First-principles data

We ran PBEsol on Ru3Ni (Immm) (at 3 GPa) and found that its volume per atom is 12.7 A^3/atom.

We ran MACE-MPA-0 (machine-learned potential) on PtCuAl2 (P2/m) and found that its VRH shear modulus G is 53.96 GPa, its E_Hill is 144.5 GPa, its Poisson's ratio νH in the Hill approximation is 0.339, its longitudinal sound velocity vl (polycrystalline) is 4.939 km s⁻¹, its transverse elastic wave velocity in the polycrystal is 2.437 km s⁻¹ and its Debye characteristic temperature from elastic data is 335.7 K.

We ran PBE+D3 on Al4PN3 (P-43m) (remark: doubtful) and found that its estimated Vickers hardness (empirical correlation) is 12.36 GPa, its longitudinal sound velocity vl (polycrystalline) is 9.383 km s⁻¹, its transverse elastic wave velocity in the polycrystal is 5.277 km s⁻¹ and its Debye characteristic temperature from elastic data is 747.7 K.

We ran PET-MAD-S 1.6 (machine-learned potential) on wurtzite indium(III) arsenide and found that its volume per atom is 28.4 A^3/atom. In experiments on InAs (F-43m), the volume is 27.79 Å³/atom (diffraction).

When ordered Ga0.5Al0.5Bi (P-4m2) (-2% [001] uniaxial strain) is calculated with PET-OMat-S+D3(BJ) (machine-learned potential) (remark: without LO-TO splitting), the highest optical phonon frequency at Γ is 297 1/cm.

When a sheet of BN is calculated with PBE0@PBE, the E_vac − E_CBM is 0.69 eV.

When calcium hexaboride (Pm-3m) (-2.25% strain along [001], no Poisson relaxation) is calculated with AM05, the energy relative to the unstrained structure is 8.615 meV/atom and the σ_uniaxial (tensile > 0) is -10.60 GPa.

When a sheet of Ga2SeTe2 is calculated with PBEsol, the vacuum work function is 5.08 eV.

When Pb3S2Se (P3m1) is calculated with LDA, the directional harmonic mean hole mass ⟨1/mh*⟩⁻¹ is 0.599 m₀.

When Al6N5P (Cm) is calculated with WC, the calculated bandgap is 0.52 eV.

We ran PBE on Li5SbO (F-43m) (same cell size and shape as Li5BiO) and found that its calculated bandgap is 0.70 eV.

We ran LDA on GeSi6C (Pm) and found that its E_f is 0.21 eV per atom.

We ran PET-OMAD-S (machine-learned potential) on TiPtSi2 (Pm) and found that its E_f is -0.61 eV per atom.

We ran PBE on Mn2AlNbS6 (R3) (same cell size and shape as Cd2AlNbS6) and found that its highest spin magnetic moment among all atomic sites is 4.323 Bohr magnetons.

When Al2ZrO5 (Cmcm) is calculated with PBE (remark: doubtful: it includes the strain energy of another functional's geometry), the E_f is -3.10 eV per atom.

We ran PBE+D3(BJ) on SnZrGe2O8 (Pmm2) and found that its electron effective mass m* is 0.23 m₀.